## Y₂Mn₃FeAl₄C₂ (Fmmm, #69)
PET-OMat-S (machine-learned potential) results
incompressibility: 139 GPa

## HfPtNiCu (Pmmm, #47)
r²SCAN+SOC results
N(E) within ~0.2 eV of EF: 0.689 states/eV per atom
average Fermi velocity: 3.138 10⁵ m/s

## Sc₄Au₄SnGe₃ (P-43m, #215)
DFT-PBEsol results
ΔHf: -0.76 eV per atom

## MgCu₂Sn (Fm-3m, #225)
DFT-PBEsol results
computed band-gap energy: 0.00 eV

## delafossite YCuO₂ (R-3m, #166), uniaxially strained by +2% along [11-20]
optB88-vdW results
volume: 15.6 Å³/atom

## La₂CuAg (R3m, #160)
DFT-PBEsol results
N(E) within ~0.2 eV of EF: 1.257 states/eV per atom
average Fermi velocity: 1.889 10⁵ m/s
C11: 46.73 GPa
C12: 46.43 GPa
C13: 48.78 GPa
C33: 63.34 GPa

## MgIn2O4 (Cmcm)
DFT-PBEsol results
minimum optical phonon frequency ω_min at the Γ point (imaginary modes negative): -80.50 cm^-1
mean clamped-ion dielectric constant: 4.779
long-wavelength refractive index n∞ averaged over polarisation directions: 2.186

## YNbO4 (Cmmm)
SevenNet-l3i5+D3(BJ) (machine-learned potential) results
remark: without LO-TO splitting
highest phonon wavenumber at q = 0 (without LO–TO splitting): 776 cm^-1
measured: YNbO4 (M fergusonite (monoclinic), C2/c): highest zone-centre phonon 815 cm⁻¹ (powder, Raman-active modes only, Raman spectroscopy)

## La₂PtNiB₂N₂ (P-4m2, #115)
DFT-PBEsol results
incompressibility: 175 GPa

## La₂AuO₂ (I4/mmm, #139)
optB88-vdW results
volume: 21.2 Å³/atom

## YBiS3 (P21/m)
DFT (r2SCAN) results
ΔHf: -1.40 eV per atom

## SrAgIn (Imm2, #44)
PET-OMAD-S (machine-learned potential) results
remark: without LO-TO splitting
highest phonon wavenumber at q = 0 (without LO–TO splitting): 139 cm^-1

## CuGaSSe (I2₁2₁2₁, #24)
hybrid DFT (HSE06) results
computed band-gap energy: 1.75 eV
measured: CuGaSSe (I-42d): optical gap 1.92 eV (absorption)

## Sc₂TiN₂ (Immm, #71)
DFT-PBEsol results
incompressibility: 167 GPa

## chalcopyrite silver gallium telluride
DFT (r2SCAN) results
remark: without LO-TO splitting
highest phonon wavenumber at q = 0 (without LO–TO splitting): 201 cm^-1

## SrCO3 (R3m), -1.5% biaxial strain in the (11-20) plane
DD-r²SCANH results
computed direct band gap: 8.537 eV

## LaNb2Ir2 (Fmmm)
DFT (r2SCAN) results
N(E) within ~0.4 eV of EF: 0.620 states/eV per atom
largest normal-mode wavenumber at the simulation cell's Brillouin-zone center: 281.5 cm^-1

## Mn₂FeIn (F-43m, #216)
PBEsol+DMFT results
remark: not the ground state
largest long-lived d-shell local moment in the paramagnetic state: 3.216 μ_B
maximum instantaneous local moment of a d shell: 3.456 μ_B

## Zr₂ZnAgIn₂ (P-6m2, #187)
hybrid DFT (HSE06) results
N(E) within ~0.4 eV of EF: 0.419 states/eV per atom

## Fe₂CoZn (P4mm, #99)
DFT-PBEsol results
N(E) within ~0.2 eV of EF: 0.949 states/eV per atom
average Fermi velocity: 1.976 10⁵ m/s
spin polarisation near the Fermi level: -54.77 %
G_VRH: 57.05 GPa
modulus of elasticity (Hill average): 154.4 GPa
C11: 184.7 GPa

## TiWSi₂ (Pmn2₁, #31)
SevenNet-0 (machine-learned potential) results
ΔHf: -0.54 eV per atom

## tellurium dioxide (C2, #5)
RPA@r²SCAN results
remark: doubtful: it includes the strain energy of another functional's geometry
ΔHf: -1.05 eV per atom
measured: TeO2 (P41212): formation enthalpy -77.69 kcal/mol (298 K)

## 1T-tantalum diselenide
r²SCAN+D3(BJ) results
remark: without LO-TO splitting
highest phonon wavenumber at q = 0 (without LO–TO splitting): 269 cm^-1

## CsRbNa2S2 (P4mm)
M06-SX results
electron band mass: 0.28 m_e

## CoNi₂Ru (I4/mmm, #139)
SevenNet-0 (machine-learned potential) results
ΔHf: 0.09 eV per atom

## barium chloride (P-62m, #189)
DFT-PBEsol results
volume: 28.1 Å³/atom
measured: BaCl2 (Fm-3m): volume 32.95 Å³/atom (diffraction)

## Cs₂Cd₂SSe₂ (C2/m, #12), +1% (100) biaxial strain
evGW@r²SCAN results
computed band-gap energy: 3.02 eV

## Lu₄SnC₂Sb (P-6m2, #187)
DFT (r2SCAN) results
ΔHf: -0.81 eV per atom

## TiTa₂Nb₃ (P4/mmm, #123), uniaxially strained by -3% along [110]
DFT (r2SCAN) results
N(E) within ~0.2 eV of EF: 1.602 states/eV per atom
strain energy Es: 4.411 meV atom⁻¹
applied uniaxial stress (σ > 0 for tension): -2.624 GPa

## Ga5AlN6 (Cmmm), +1% biaxial strain in the (001) plane
HISS results
computed direct band gap: 3.117 eV

## Cs₃RbCu₂As₂ (Pm, #6)
PET-OMAD-S (machine-learned potential) results
ΔHf: -0.30 eV per atom

## zirconium monosilicide (Fm-3m, #225)
DFT (LDA) results
remark: doubtful: it includes the strain energy of another functional's geometry
structural energy difference relative to the Cmcm form: 276.4 meV atom⁻¹